Simulation summary

crystal  space group  case  theory  ionization potential [eV]  measured
CdSeTeZn(11-20) surface  R3m, #160  -  r²SCAN+rVV10  5.67  -
Ga2GeSe(1 1 0) surface  I-42d, #122  -  r²SCAN+rVV10  5.07  -
CaGaN3Ti(0 1 0) surface  Cc, #9  -  r2SCAN  4.30  -
ordered Ga0.5Al0.5F3(10-10) surface  R32, #155  -  r2SCAN  10.13  -
Co4Cr2O9(01-12) surface  P-3c1, #165  -  r2SCAN  5.46  -
BeGeN2(1 0 0) surface  P4_12_12, #92  -  r2SCAN  5.64  -
BaF6Ni(11-20) surface  R-3m, #166  NSP calculation  r2SCAN  8.96  -
α-SeSn(1 0 0) surface  -  -  r²SCAN+rVV10  4.70  ionisation energy 4.92 eV (orthorhombic (GeS-type, Pnma), (100) face, XPS secondary cut-off)
Zn3GaO3N  P3m1  (11-20) surface  r2SCAN  5.85  -
Zn2SiS2  R3m  (11-20) surface  r2SCAN  5.29  -
Lu2S5Sn(0 1 0) surface  Imm2, #44  -  r2SCAN  6.86  -
AgAl3As2Se2(0 0 1) surface  P-4m2, #115  -  r2SCAN  5.49  -